Within GGA-PBEsol, ordered Sn0.5Ge0.5Se2 (P-42c) is found to have a volume of 28.2 Å^3/atom.

Within LDA, BaAl2O4 (barium aluminate) (C2) (remark: doubtful) is found to have a volume of 14.3 Å^3/atom. When BaAl2O4 (P6322) is measured, the volume is 14.88 Å³/atom (diffraction).

Ca2SnSe2S (Imm2) was studied in PET-OMAD-S (machine-learned potential), where its Ca2SnS3–Ca2SnSe3 mixing energy (Immm endmembers as reference) equals 6.896 meV atom⁻¹.

Within GGA-PBEsol, TaRhNiCu (I-4m2) is found to have a K_0 of 242 GPa.

Zn6S5Se (Pmm2) was studied in GGA-PBEsol, where its lowest optical-branch frequency at the BZ center (negative for an imaginary mode) equals 53.75 cm^-1, its orientation-averaged phonon thermal conductivity at room temperature equals 21.04 W m-1 K-1 and its direction-averaged lattice contribution to the thermal conductivity at room temperature with every element isotopically pure equals 22.32 W m-1 K-1.

Within HSE, ordered Ir3Si0.5Ge0.5 (I-42m) (+2.25% uniaxial strain along [001]) is found to have a volume of 13.9 Å^3/atom.

HfNbC2 (P4/mmm) was studied in PET-OMAD-S (machine-learned potential), where its ΔH_f equals -0.85 eV/atom.

Within PET-OMat-S+D3(BJ) (machine-learned potential), MgV2Cl6 (C2/m) (remark: not the ground state) is found to have a ΔH_f of -1.63 eV/atom.

beta-cristobalite silica (I-42d) was studied in GLLB-SC, where its theoretical bandgap energy equals 10.34 eV. As measured, SiO2 (phase not stated) has a band gap of 9.0 eV (300 K).

Within MS-PBEl, BaMgAl3 (I-4m2) (+1% uniaxial strain along [100]) is found to have a volume of 25.5 Å^3/atom.

Ir2PtNiAl2 (P4mm) was studied in PET-OMat-S (machine-learned potential), where its polycrystalline shear modulus in the Voigt-Reuss-Hill approximation equals 87.84 GPa, its E_VRH equals 232.3 GPa, its c11 equals 306.4 GPa, its c12 equals 156.3 GPa, its c13 equals 188.9 GPa and its c33 equals 281.1 GPa.

Cu3Sc3SiSe8 (P-4) (-2.4% biaxial strain in the (001) plane) was studied in HSE, where its lowest optical-branch frequency at the BZ center (negative for an imaginary mode) equals 37.05 cm^-1.

Within HISS, AgCuCdSnSeS3 (P1) (+3% biaxial strain in the (010) plane) is found to have a theoretical bandgap energy of 1.56 eV.

B19 VPt (Pmma) was studied in mBEEF, where its volume equals 13.7 Å^3/atom. When VPt (P4/mmm) is measured, the volume is 14.08 Å³/atom (diffraction).

CaO2 (C2/c) (+3% uniaxial strain along [010], other dimensions held) was studied in LDA, where its theoretical minimum direct band gap equals 3.043 eV.

Sn5S4Se (I4/mmm) was studied in PET-OMAD-S (machine-learned potential), where its K_0 equals 57 GPa.

Within MACE-MPA-0 (machine-learned potential), TaNi6Ga (P4/mmm) is found to have a volume of 11.9 Å^3/atom.

HfTa2Nb2 (C2/m) (on the lattice of TiTa2Nb2) was studied in GGA-PBEsol, where its density of electronic states g(E) within roughly 0.2 eV on either side of the Fermi level equals 1.444 states/eV per atom.

Within GGA-PBEsol, Mg2Zn3S4Se (I-4m2) (remark: doubtful) is found to have a reciprocal of the direction-averaged inverse hole effective mass of 0.467 m0.

CsBiSTe (R3m) was studied in evGW@r2SCAN, where its theoretical minimum direct band gap equals 2.338 eV.

Within r²SCAN, BaAu2As2 (P2_1/m) is found to have a lowest optical-branch frequency at the BZ center (negative for an imaginary mode) of 36.98 cm^-1.

ScSb3SeTe5 (R3m) was studied in HSE06+D3(BJ), where its electron effective mass m* equals 0.19 m0.

MgGeO3 (Pmma) was studied in HSE06+BSE, where its electron–hole binding energy of the lowest direct excitonic state equals 0.641 eV, its spectral position of the lowest-energy bright exciton equals 3.495 eV and its refractive index at 589 nm including excitonic effects equals 1.872. In the lab, MgGeO3 (phase not stated) shows a refractive index of 1.759 (at 589 nm, greatest principal value).

B7NP6 (I-4m2) (-2.4% uniaxial strain along [001]) was studied in GGA-PBEsol, where its energy relative to the unstrained structure equals 6.488 meV atom⁻¹ and its longitudinal stress in uniaxial tension (+) or compression (−) equals -7.896 GPa.

Zr2AuP (Amm2) was studied in PET-OMat-S (machine-learned potential), where its K_0 equals 139 GPa.

Within r²SCAN, ZrRuNiZn (F-43m) is found to have a density of electronic states g(E) within roughly 0.2 eV on either side of the Fermi level of 0.261 states/eV per atom, an average Fermi velocity of 3.960 10⁵ m/s, an isotropically averaged Drude plasma energy of 2.467 eV and a direction-averaged ρλ of 37.38 10⁻¹⁶ Ω m².

Cd4HgSeTe4 (R3m) was studied in GGA-PBEsol, where its ΔH_f equals -0.36 eV/atom.

Cd2MnS3 (P6_3mc) was studied in SCAN+rVV10 (remark: not the ground state), where its theoretical bandgap energy equals 0.98 eV.

Within r²SCAN, Zn3InGaSe6 (R3m) is found to have a calculated density of 5.372 g/cc, a mean nearest-neighbour (NN) spacing of 2.458 angstrom, an a-axis length of 3.991 angstrom, a cell length c of 57.44 angstrom and an average distance from the Se site to its first coordination shell of 2.588 angstrom.

Within WC, c-boron arsenide is found to have a volume of 13.7 Å^3/atom. In the lab, BAs (F-43m) shows a volume of 13.63 Å³/atom (diffraction).

Within SevenNet-0 (machine-learned potential), PbSWO6 (P3) is found to have a K_0 of 39 GPa.

Ba2Ca2SbTe2Cl (I4/mmm) was studied in AM05, where its electron effective mass m* equals 0.36 m0.